Task: estimate the DFT (LDA) result for Zr replacing Sc in AlN2Sc [R-3m, #166] (+2% equibiaxial strain in (0001) ∥ cubic {111}, replacing 1 in every 8).
Answer: substitution energy 0.24 eV

Q: What does PET-OMAD-S+D3(BJ) (machine-learned potential) give for CsK3S6 [Cm, #8]?
A: The energy of formation is -1.02 eV/atom.

Q: What does HSE06@PBE give for orthorhombic N2SiZn(100) [Pna2_1, #33] (13.1 Å thick)?
A: The calculated smallest direct gap is 3.522 eV.

Q: What does revPBE give for a neutral missing P atom (next to 1 Al and 3 Ga) in AlGaP2 [Pmn2_1, #31] (+1.5% biaxial (001) strain, 32-atom supercell, elemental reference states) (remark: doubtful: it includes the strain energy of another functional's geometry)?
A: The defect formation energy is 3.36 eV.

Q: What does DFT (PBEsol) give for a neutral O vacancy (site 3 of 4) in TiRu2IrO8 [Cmm2] (24-atom cell, from the pure elements) (remark: doubtful: it includes the strain energy of another functional's geometry)?
A: The defect formation energy is 3.62 eV.

Q: What does DFT (LDA) give for GeO4Si [P2_1, #4] (remark: doubtful: it includes the strain energy of another functional's geometry)?
A: The energy of formation is -2.40 eV/atom.

Task: estimate the DFT (PBE) result for AlAs4Ga3(010) [Cm, #8] (4.1 Å thick).
Answer: electron affinity 3.67 eV

Task: estimate the DFT (PBEsol) result for HfN6Ti4V [P3m1, #156].
Answer: energy of formation -1.81 eV/atom

Task: estimate the DFT (r2SCAN) result for AlSnZr6 [Pm-3, #200].
Answer: lattice constant a 5.590 Å

Task: estimate the DFT (LDA) result for HfO4W(100) [Pmn2_1, #31] (4.5 Å thick).
Answer: electron affinity 2.80 eV

Q: What does DFT (PBE) give for CuPt-ordered AsGa2P(11-20) (6.0 Å thick)?
A: The mean distance to the nearest neighbour is 2.396 Å, the distance between the film's outermost nuclei is 4.558 Å and the shortest distance between two atoms is 2.349 Å.

Q: What does PET-OMat-S+D3(BJ) (machine-learned potential) give for Cl2MgNa4Te2(100) [I4/mmm, #139] (8.8 Å thick)?
A: The surface energy is 0.32 J/m2.

Q: What does DFT (PBEsol) give for MnTe [P-3m1, #164]?
A: The lattice constant a is 3.988 Å and the lattice constant c is 6.236 Å.

Task: estimate the LAK result for gamma-AlLiO2(001) (9.4 Å thick).
Answer: electron affinity 2.30 eV

Task: estimate the HSE06@PBE result for a 2D form of Mo2S3Se [Cm, #8] (1L) (remark: doubtful).
Answer: ionization energy 6.08 eV

Q: What does RPBE give for rocksalt CdO?
A: The volume is 14.1 Å³/atom.
In experiments on it, the volume is 12.95 Å³/atom (diffraction).

Q: What does DFT (PBEsol) give for NiPtSi2(010) [Pmc2_1, #26] (11.6 Å thick)?
A: The work function is 4.78 eV.

Q: What does BLYP+D3(BJ) give for RbTeTl(010) [Pnma, #62] (10.2 Å thick)?
A: The calculated smallest direct gap is 1.311 eV.

Task: estimate the DFT (r2SCAN) result for Cl replacing S (site 1 of 5) in a sheet of S10Sn4Ti (10% Cl doping).
Answer: work function 5.44 eV

Q: What does DFT (r2SCAN) give for Sb substituting for Ge in WMoGe2Si2 [Cmmm] (1 in 12)?
A: The substitution energy is 1.60 eV.

Task: estimate the DFT (PBEsol) result for Bi2SrZr(11-20) [R-3m, #166] (6.5 Å thick).
Answer: density of states within about 0.2 eV of the Fermi level 0.911 states/eV per atom

Q: What does B3LYP give for AlCuO6Si2 [C2/c, #15]?
A: The calculated widest gap near the Fermi level is 4.709 eV and the calculated gap between filled and empty levels is 4.709 eV.

Q: What does DFT (r2SCAN) give for CdLi2Mn3O8 [R-3m, #166]?
A: The largest spin moment on one atom is 2.584 μB.

Task: estimate the DFT (PBE) result for Cd2GeLi4O8Si [Pm, #6].
Answer: mean electron mass 0.39 m_e

Task: estimate the DFT (LDA) result for Ta substituting for Mo in Mo [Im-3m] (12.5% Ta) (remark: doubtful: differences from other cells or methods may come from unequal k-meshes, smearings or other settings).
Answer: density of states within about 0.4 eV of the Fermi level 0.549 states/eV per atom

Task: estimate the DFT (LDA) result for FeNiPdPt [Pmmm, #47].
Answer: density of states within about 0.4 eV of the Fermi level 1.059 states/eV per atom, spin polarisation near the Fermi level -45.31 % and largest spin moment on one atom 3.023 μB

Q: What does DFT (r2SCAN) give for Al3Hf2 [Fdd2, #43]?
A: The calculated band gap is 0.00 eV.

Task: estimate the SevenNet-l3i5 (machine-learned potential) result for a neutral Au-on-Mg antisite defect in B2 AuMg [Pm-3m, #221] (in the magnesium-rich limit, using a cell of 32 atoms).
Answer: defect formation energy 2.12 eV

Task: estimate the PW91 result for In(001) [I4/mmm, #139] (4.6 Å thick).
Answer: work function 3.94 eV
Experimentally, In (I4/mmm) has a work function of 4.2 eV (clean surface in vacuum).

Task: estimate the DFT (PBEsol) result for wurtzite BrLi(10-10) (14.3 Å thick).
Answer: electron affinity 2.26 eV

Q: What does PBE0@PBE give for a 2D form of GaInSe2 [P3m1, #156] (1L) (remark: doubtful)?
A: The ionization energy is 6.83 eV.

Task: estimate the DFT (PBEsol) result for the (010) surface of NbW [Cmmm] (11.2 Å film) (remark: doubtful: it includes the strain energy of another functional's geometry).
Answer: surface energy 2.92 J/m2